First-principles data

Hf2WN3 (Immm) by r2SCAN-L => theoretical energy band gap 0.0 eV
AlGa2N3 (P3m1), +1.5% uniaxial strain along [0001] by hybrid DFT (HSE06) => theoretical energy band gap 3.5 eV; vs expt.: AlGa2N3 (alloy, P63mc): band gap 4.09 eV (film, photoluminescence peak)
AuPd2In (P4/mmm) by DFT (r2SCAN) => theoretical energy band gap 0.0 eV
zinc-blende CdTe (F-43m), +1% uniaxial strain along [111] by DFT-PBEsol => theoretical energy band gap 0.6 eV; vs expt.: unstrained CdTe (F-43m): band gap 1.45 eV (298 K)
ordered MgS0.2Se0.2Te0.6 (R3m), +0.8% uniaxial strain along [0001] by RS-DDH+SOC => theoretical energy band gap 2.7 eV
LuO3 (Cmcm), -1% biaxial strain in the (001) plane by TM => theoretical energy band gap 0.0 eV
montroydite (HgO) (Pnma), +2% biaxial strain in the (001) plane by GW (G₀W₀@r2SCAN) => theoretical energy band gap 2.7 eV; vs expt.: unstrained HgO (Pnma): band gap 2.19 eV (photoconductivity)
AgPdO2 (Pmmm) by rev-vdW-DF2 => theoretical energy band gap 0.0 eV
Al5N2AsSb2 (Cm) by hybrid DFT (HSE06) => theoretical energy band gap 0.0 eV
Ga7N5As2 (R3m) by hybrid DFT (HSE06) => theoretical energy band gap 0.0 eV
MnNa3H6 (R-3), -2.4% biaxial strain in the (11-20) plane by HSEsol => theoretical energy band gap 2.3 eV
ordered In0.4Ga0.6P0.6As0.4 (R3m), +1.5% biaxial strain in the (11-20) plane, other dimensions held by AM05 => theoretical energy band gap 0.0 eV
Al2ZnCdLa (I-4m2) by hybrid DFT (HSE06) => theoretical energy band gap 0.0 eV
Hg6STe5 (C222) by DFT-PBEsol => theoretical energy band gap 0.0 eV
LiBa2RuO6 (Fm-3m) by WC => theoretical energy band gap 0.0 eV
AlBP2 (P-4m2), -0.5% uniaxial strain along [110] by hybrid DFT (HSE06) => theoretical energy band gap 1.4 eV
CdO (Fm-3m), +2.4% biaxial strain in the (001) plane by BLYP => theoretical energy band gap 0.0 eV; vs expt.: unstrained CdO (Fm-3m): optical gap 2.5 eV (direct)
AlNaSe2 (R-3m) by r2SCAN+D3(BJ) => theoretical energy band gap 2.2 eV
Sn2CuSrSi (I4mm) by MS1 => theoretical energy band gap 0.0 eV
Cu2NiMn (I-4m2) by hybrid DFT (HSE06) => theoretical energy band gap 0.0 eV
Sn2SiC3 (Imm2) by DFT-PBEsol => theoretical energy band gap 1.1 eV
Ir4Se3SF4 (R3m) by HSE06+D3 => theoretical energy band gap 2.4 eV
In6GaP2As5 (R3m) by hybrid DFT (HSE06) => theoretical energy band gap 0.4 eV
SnZnAg2S4 (I-4) by MS0 => theoretical energy band gap 0.9 eV
Ag2Cd2In2TeSe5 (P1) by HISS+SOC => theoretical energy band gap 1.1 eV
Al5IrRh4 (P4/mmm) by hybrid DFT (HSE06) => theoretical energy band gap 0.0 eV
TaNb3Mo4 (Pmmm), +1.6% uniaxial strain along [010] by hybrid DFT (HSE06) => theoretical energy band gap 0.0 eV
CaO2 (C2/c), -3% biaxial strain in the (001) plane by TASK => theoretical energy band gap 4.1 eV
BiGa4Sb3 (I4mm) by vdW-DF-cx => theoretical energy band gap 0.0 eV
SnV (Cmmm) by hybrid DFT (HSE06) => theoretical energy band gap 0.0 eV
K3F2Br (Immm), +4.5% uniaxial strain along [100] by SG4 => theoretical energy band gap 4.7 eV
Ir2HfLa (P4/mmm) by hybrid DFT (HSE06) => theoretical energy band gap 0.0 eV